How well do first-principles methods describe Mg13Ir3 (R-3c)?

Volume. Calculations give 19.44 Å³/atom with r²SCAN. Measurements give 19.68 Å³/atom (diffraction).